Simulation summary

r2SCAN gives scandium silicide (ScSi2) (space group I41/amd) a formation enthalpy of -0.40 eV/atom.
HSE06 gives GeSiY (space group P63/mmc) a calculated bandgap of 0.00 eV.
MACE-MPA-0 (machine-learned potential) predicts that purple plague (AuAl2) (space group Fm-3m) (+2% uniaxial strain along [110]) has a strain energy of 3.055 meV/atom and a uniaxial stress σ (positive in tension) of 2.660 GPa.
PET-OMat-S (machine-learned potential) gives ordered InSb0.6As0.4 (space group C2) an elastic Debye temperature θD of 202.0 K.
PBEsol+DMFT gives gold nickel phosphide (AuNiP) (space group P4/nmm) (with the lattice vectors of RhNiP) a calculated bandgap of 0.00 eV.
HSE06 predicts that AlB2-type B2Nb (shear strain of +6.75% between the [1-100] and [11-20] directions) has a calculated bandgap of 0.00 eV. In experiments on unstrained B2Nb (P6/mmm), the band gap is 0 eV (a metal, no gap).
HSE06 predicts that Ni5AgCu4Sn2 (space group Cm) has a calculated bandgap of 0.00 eV.
r2SCAN gives In2NP (space group P3m1) (P3m1 ordering, 50% unlike pairs) an energy difference ΔE with respect to the P3m1 arrangement having 25% dissimilar-atom pairs of 19.44 meV/atom.
DD-r2SCANH predicts that ordered AlP0.5As0.5 (space group Pmn21) (-2.4% [010] uniaxial strain) has a calculated minimum direct band gap of 2.377 eV.
LDA predicts that the Co-Pd compound Co3Pd2 (space group P-3m1) (remark: doubtful: it includes the strain energy of another functional's geometry) has a formation enthalpy of 0.28 eV/atom.
vdW-DF-C09 gives yttrium aluminum chloride (YAlCl6) (space group C2) (remark: doubtful) a hole effective mass (harmonic mean over directions) of 1.931 m_0.
PBEsol gives CHfNbSn (space group P-3m1) a density of states within about 0.2 eV of the Fermi energy of 0.354 states/eV per atom.
HSE06 predicts that ordered Rb0.5Na0.5PbP (space group P3m1) has a calculated bandgap of 0.79 eV.
WC predicts that the Ni-Ta-Nb-W compound NiTaNb2W4 (space group C2/m) (-2% (001) biaxial strain) has a density of states within about 0.2 eV of the Fermi energy of 0.786 states/eV per atom.
PBEsol gives the Ag-Au-Sn compound Ag2Au2Sn (space group P3m1) a V/N of 20.1 A^3/atom.
r2SCAN+D3(BJ) gives Al2B4N3As3 (space group Amm2) a hole effective mass (harmonic mean over directions) of 0.417 m_0.
LDA gives SnB2O3F2 (space group P31m) a bulk modulus of 96 GPa.
MACE-MPA-0 (machine-learned potential) predicts that RuWMoO8 (space group Cm) (+1.5% biaxial strain in the (100) plane, other dimensions held) has a strain energy of 8.181 meV/atom and an average in-plane normal stress (+ tensile, − compressive) of 5.966 GPa.
GW (G0W0 from r2SCAN) gives SiC (space group P-3m1) (remark: doubtful) a calculated minimum direct band gap of 3.846 eV. In experiments on SiC (cubic, F-43m), the smallest direct gap is 6.0 eV (300 K).
LDA predicts that iridium tin telluride (IrSnTe4) (space group P2/m) has a density of states within about 0.2 eV of the Fermi energy of 0.388 states/eV per atom.
HSE06 gives ordered Cd0.2Hg0.6Mg0.2Se (space group Imm2) (pressurized to 4.5 GPa) a calculated minimum direct band gap of 0.947 eV and an optical transition energy (median) of 5.245 eV.
LDA predicts that tungsten manganese indium boride (WMn2InB4) (space group Pmmm) has a density of states within about 0.2 eV of the Fermi energy of 0.565 states/eV per atom, a DOS spin polarization near EF of 21.53 % and a largest local magnetic moment (spin contribution) of 0.695 μB.
SevenNet-l3i5 (machine-learned potential) predicts that the Ta-W-Co compound Ta5WCo6 (space group Immm) has a lowest optical-branch frequency at the BZ center (negative for an imaginary mode) of -66.11 cm⁻¹.
PBEsol gives AgCu3Au3 (space group I4mm) (remark: without LO-TO splitting) a maximum zone-center phonon frequency (no LO-TO splitting) of 222 cm⁻¹.
MACE-MPA-0 (machine-learned potential) gives potassium silver gold selenide (K2AgAuSe2) (space group P-6m2) a bulk modulus of 29 GPa.
TM predicts that AuLuSSe (space group C2/m) has a hole effective mass (harmonic mean over directions) of 0.336 m_0.
HSE06 predicts that Cd3PbS2Te2 (space group Pm) has a formation enthalpy of -0.48 eV/atom.
r2SCAN+D3(BJ) gives C4H21NO6 (space group P21/m) (pressurized to 0.5 GPa) an average electron effective mass of 0.86 m_0.
PET-OMAD-S (machine-learned potential) predicts that As4B3Bi2Ga3 (space group P3m1) has a V/N of 20.3 A^3/atom.
LDA gives the Ti-Ru-Co-Ni compound Ti4RuCo4Ni (space group P4/mmm) a density of states within about 0.2 eV of the Fermi energy of 0.945 states/eV per atom.
SevenNet-l3i5 (machine-learned potential) gives strontium rhodium cadmium nitride (Sr2RhCdN) (space group P4/mmm) (+2% strain along the [001] axis, no transverse cell relaxation) a strain energy of 3.447 meV/atom and a uniaxial stress σ (positive in tension) of 2.327 GPa.
WC gives magnesium tin lead telluride (MgSn2PbTe4) (space group P2/m) a lowest optical-branch frequency at the BZ center (negative for an imaginary mode) of 31.44 cm⁻¹.